compound, space group, case, method, remark, result, observed
ordered Na₃.₅Li₀.₅B₂O₅, #1, -, DFT-PBE, -, mean electron effective mass 0.54 m_e, -
ordered Sn₀.₂₅Ge₀.₇₅, #160, "neutral tin monovacancy, periodic cell with 28 atoms", DFT-PBEsol, -, density of states within about 0.4 eV of the Fermi level 0.263 states/eV per atom, -
Cd₂P₃I, #15, "(001) slab, slab thickness = 7.4 Å", DFT-PBEsol, -, ionization energy 4.80 eV, -
Ga6Te3SeS2, -, sheet, DFT-HSE06, doubtful, electron affinity 3.84 eV, -
SnMoS₄, -, "substitutional tantalum on the molybdenum site in a sheet, 25% Ta doping", DFT-PBEsol, -, density of states within about 0.4 eV of the Fermi level 0.400 states/eV per atom, -
NaBiTe2, R3m, "(11-20) surface, 7.9 Å film", PBE0@PBE, -, calculated smallest direct gap 2.212 eV, -
CaH₂, #225, -, DFT (LDA), -, volume 12.4 Å³/atom, "CaH2 (Pnma): volume 12.23 Å³/atom (293 K, diffraction)"
ordered Al₀.₂₅In₀.₅Ga₀.₂₅As₀.₇₅P₀.₂₅, #8, -, PBEsol+D3(BJ), -, volume 24.0 Å³/atom, -
fcc Ir, Fm-3m, "(110) surface, 4.1 Å film", DFT-PBE, -, work function 4.82 eV, "work function 5.42 eV (single crystal, (110) face, recommended value from a review of measurements)"
rock-salt ScN, -, -, RPBE, -, density of states within about 0.2 eV of the Fermi level 0.019 states/eV per atom, -
CsCdBr₃, #194, -, HSE06@PBE, -, calculated band gap 4.01 eV, optical gap 4.1 eV (experimental value quoted from earlier work)
PbSnSTe, #160, "(11-20) slab, slab thickness = 8.6 Å", DFT-HSE06, -, ionization energy 4.77 eV, -
gamma-GaSe, #160, "freestanding sheet, 2L", r2SCAN+D4, -, mean electron effective mass 0.15 m_e, -
hexagonal close-packed Zn, -, "(0001) slab, slab thickness = 9.8 Å", DFT-PBE, -, surface energy 0.33 J/m2, "surface energy 0.575 J/m² (hcp, single crystal, (0001) face, cleavage)"
SrSi₂, #212, "(001) slab, slab thickness = 8.2 Å", DFT-PBEsol, -, work function 3.56 eV, -
SnGe₃Si₃, #44, "neutral tin monovacancy (next to 2 Ge and 2 Si), periodic cell with 28 atoms", DFT-PBE, -, mean outward shift of the defect site's first shell of neighbours -0.256 Å; largest shift of a host atom 0.371 Å, -